{"compound": "Rb3Mg2PbBi3", "space_group": "P2/c", "method": "r2SCAN+rVV10", "bulk modulus [GPa]": 21}
{"compound": "NbAs", "space_group": "I41md", "method": "DFT (r2SCAN)", "bulk modulus [GPa]": 172, "measured": "bulk modulus 179.6 GPa (tetragonal, powder, 300 K, high-pressure XRD)"}
{"compound": "Cr3As", "space_group": "Pm-3n", "method": "DFT (PBE)", "bulk modulus [GPa]": 235}
{"compound": "La4GdS4Cl", "space_group": "C2/m", "method": "DFT (r2SCAN)", "bulk modulus [GPa]": 79}